Simulation summary

Task: estimate the DFT (PBEsol) result for Bi substituting for Nb (BiNb) in rhombohedral Nb2CN (No. 166) (1 in 14).
Answer: DOS near E_F (about ±0.4 eV) 0.325 states/eV per atom

In the lab, Li3SbO4 (P2/c) shows a volume of 9.49 Å³/atom (293 K, diffraction).
Task: estimate the MACE-MPA-0 (machine-learned potential) result for tetragonal Li3SbO4 (No. 139).
Answer: atomic volume 9.6 A^3/atom

Q: What does DFT (PBE) give for the (11-20) face of rhombohedral CuMnSe2 (copper manganese selenide) (No. 166) (7.4 Å film)?
A: The surface formation energy is 0.47 J/m^2.

Q: What does rev-vdW-DF2 give for a 2D sheet of rhombohedral SnBiSbTe4 (No. 160) (2 layers) (remark: doubtful)?
A: The ionization potential is 5.04 eV.

Task: estimate the DFT (r2SCAN) result for a sheet of In2SbI.
Answer: cell parameter a 4.603 Å and out-of-plane distance between the outermost atoms 5.560 Å

Task: estimate the DFT (r2SCAN) result for rhombohedral CaHfS3 (calcium hafnium sulfide) (No. 155) (remark: doubtful: it includes the strain energy of another functional's geometry).
Answer: enthalpy of formation -2.01 eV per atom

Task: estimate the PBE+D3 result for a 2D sheet of monoclinic ordered Cd0.5Hg0.5Cl2 (No. 12) (1 layer).
Answer: electron affinity (EA) 4.84 eV

Task: estimate the DFT (r2SCAN) result for hexagonal LaSc7 intermetallic (No. 187).
Answer: density 3.583 g cm⁻³, mean nearest-neighbour (NN) spacing 3.283 Å, cell parameter a 6.769 Å, c-axis length 5.297 Å, average distance d_avg from Sc to the 12 nearest atoms 3.336 Å and average distance d_avg from La to the 12 nearest atoms 3.350 Å

Q: What does WC give for rhombohedral AlBNSb (No. 160)?
A: The DOS near E_F (about ±0.4 eV) is 0.141 states/eV per atom.

Q: What does DFT (PBEsol) give for GdGaO3 (C2/m)?
A: The CBM effective mass is 0.42 mₑ.

Task: estimate the DFT (r2SCAN) result for O substituting for C in Ti2CN (Pmm2) (25% O) (remark: doubtful).
Answer: DOS near E_F (about ±0.4 eV) 0.620 states/eV per atom

Experimentally, SrS2 (C2/c) has a band gap of 2.47 eV (nanostructure, diffuse reflectance).
Q: What does HSE06@PBE give for a neutral S vacancy in SrS2 (I4/mcm) (24-atom cell)?
A: The calculated largest spacing between adjacent energy levels near the Fermi level is 2.555 eV and the calculated occupied-unoccupied gap is 2.555 eV.

Q: What does DFT (PBEsol) give for orthorhombic TaWSi4 (tantalum tungsten silicide) (No. 65)?
A: The enthalpy of formation is -0.47 eV per atom.

Task: estimate the MACE-MPA-0 (machine-learned potential) result for the (11-20) face of rhombohedral ZrNbC2 (zirconium niobium carbide) (No. 166) (4.8 Å film).
Answer: surface formation energy 3.01 J/m^2

Task: estimate the DFT (r2SCAN) result for a neutral Ti-on-Mo antisite defect (TiMo) in trigonal TiMoC (titanium molybdenum carbide) (No. 156) (27-atom cell).
Answer: DOS near E_F (about ±0.4 eV) 0.534 states/eV per atom

Task: estimate the hybrid DFT (HSE06) result for the (11-20) face of trigonal Al2NP (No. 156) (15.7 Å film).
Answer: calculated energy band gap 1.32 eV

Q: What does r2SCAN+rVV10 give for monoclinic NbW3S4Te4 (No. 6) (remark: doubtful)?
A: The DOS near E_F (about ±0.4 eV) is 0.277 states/eV per atom.

Q: What does r2SCAN+rVV10 give for a neutral Al-site vacancy (VAl) in luzonite Al0.25Ga0.75As (No. 215) (64-atom cell, from the pure elements) (remark: doubtful: it includes the strain energy of another functional's geometry)?
A: The E_f is 4.18 eV.

Measurements on ThRu3B2 (P6/mmm) find a band gap of 0 eV (hP6 (CaCu5 type), a metal, no gap).
Task: estimate the DFT (PBEsol) result for hexagonal ThRu3B2 (thorium ruthenium boride) (No. 191).
Answer: calculated energy band gap 0.00 eV

Task: estimate the DFT (r2SCAN) result for the (0001) face of dhcp Co (13.9 Å film).
Answer: magnetic moment 1.76 μ_B/atom

Q: What does DFT (PBEsol) give for theta-Al2O3?
A: The shortest interatomic contact is 1.763 Å.

In the lab, bulk CuGaSe2 (chalcopyrite, I-42d) shows a band gap of 1.68 eV.
Q: What does optB86b-vdW give for the (110) face of chalcopyrite CuGaSe2 (10.1 Å film)?
A: The calculated energy band gap is 0.86 eV.

Task: estimate the DFT (PBE) result for the (100) face of orthorhombic MoRuN2 (molybdenum ruthenium nitride) (No. 58) (9.9 Å film).
Answer: mean nearest-neighbour (NN) spacing 2.018 Å, geometric slab thickness excluding atomic radii 8.900 Å and shortest interatomic contact 1.978 Å

Task: estimate the PW91 result for a neutral Ir-on-Al antisite defect (IrAl) in tetragonal Al2Ir intermetallic (No. 123) (24-atom cell, Ir-rich) (remark: doubtful: it includes the strain energy of another functional's geometry).
Answer: E_f -0.18 eV

Q: What does DFT (PBEsol) give for the (010) surface of Sb4Se3Te3 (C2/m) (4.1 Å film)?
A: The ionization potential is 4.86 eV.

Q: What does DFT (PBE) give for the (100) surface of PtPdSi2 (Pmn21) (3.5 Å film)?
A: The work function Φ is 4.90 eV.

Q: What does DFT (PBE) give for the (11-20) face of hexagonal MoN (molybdenum nitride) (No. 194) (4.3 Å film)?
A: The surface formation energy is 2.28 J/m^2.

Task: estimate the DFT (PBE) result for the (010) face of orthorhombic TiMo intermetallic (No. 65) (21.0 Å film).
Answer: work function Φ 4.59 eV

Task: estimate the DFT (PBE) result for a neutral Ge-on-Si antisite defect (GeSi) (site 2 of 2) in trigonal SnSi2Ge3 (No. 156) (24-atom cell).
Answer: DOS near E_F (about ±0.4 eV) 0.082 states/eV per atom

Task: estimate the DFT (PBE) result for Bi substituting for Si (BiSi) (site 3 of 4) in triclinic SiO2 (No. 1) (12.5% Bi).
Answer: cell spin magnetic moment 1 μB and highest spin moment of any atom 0.276 μB

Task: estimate the HSE06@PBE result for NaLiTaNbO6 (R3).
Answer: calculated energy band gap 5.11 eV

When GaS (R-3m) is measured, a = 3.605, c = 23.45 Å (3-layer polytype, powder X-ray diffraction).
Q: What does PBE+D3(BJ) give for rhombohedral GaS (gallium sulfide) (No. 166)?
A: The cell parameter a is 3.618 Å and the c-axis length is 23.11 Å.